DFT results

1. orthorhombic Zn₂SrSi₂ (space group Imm2, orthorhombic): PBEsol cell volume per atom 18.7 Å3/atom
2. cubic AlCuHf (space group F4̄3m, cubic): PBEsol formation energy from the elements -0.28 eV per atom
3. wurtz-stannite SnCdLi₂S₄, +3% biaxial strain in the (010) plane: mBJ direction-averaged hole mass mh (harmonic mean) 0.925 m_0
4. monoclinic Sc₂O₃ (space group C2/m, monoclinic), -1.2% uniaxial strain along [001]: PET-OMat-S (machine-learned potential) strain energy Es 1.077 meV/atom, uniaxial normal stress (compression negative) -2.359 GPa
5. trigonal Mo₃WS₄Se₄ (space group P3m1, trigonal), +3% uniaxial strain along [11-20]: PBE+D3(BJ) lattice parameter a 3.220 Å, lattice constant c 24.74 Å, crystal density 6.725 g cm⁻³, avg. NN distance rNN 2.448 Å, shortest Mo–neighbor distance in the first coordination shell 2.397 Å, longest Mo bond length in the first coordination shell 2.538 Å
6. beta-SrSi₂, +3% biaxial strain in the (110) plane: WC density of states N(E) averaged over approximately EF ± 0.2 eV 0.332 states/eV per atom
7. 4H-SiC (space group P6₃mc, hexagonal), -1.2% biaxial strain in the (0001) plane: PBEsol (remark: without LO-TO splitting) ω_max(Γ) 918 1/cm [expt.: unstrained SiC (3C (zinc blende), F-43m): highest zone-centre phonon 797.5 cm⁻¹ (292 K, FTIR reflectance)]
8. cubic CoTa (space group Pm3̄m, cubic): PBEsol (remark: not the ground state; doubtful) net spin moment 0.66 μB/atom
9. tetragonal Ti₂ScKO₆ (space group P4/mmm, tetragonal): r2SCAN formation energy from the elements -3.08 eV per atom
10. Mn3Co3Ga2 (space group R-3m), +1.2% biaxial strain in the (0001) plane: PBE (remark: doubtful) net spin moment 0.31 μB/atom
11. tetragonal Ti₂LaKO₆ (space group P4/mmm, tetragonal): PBEsol (remark: doubtful) lowest q = 0 optical phonon frequency ν_opt (minus sign if imaginary) 24.34 1/cm
12. rhombohedral Ge₅Si₉ (space group R3m, rhombohedral): PBEsol cell volume per atom 20.9 Å3/atom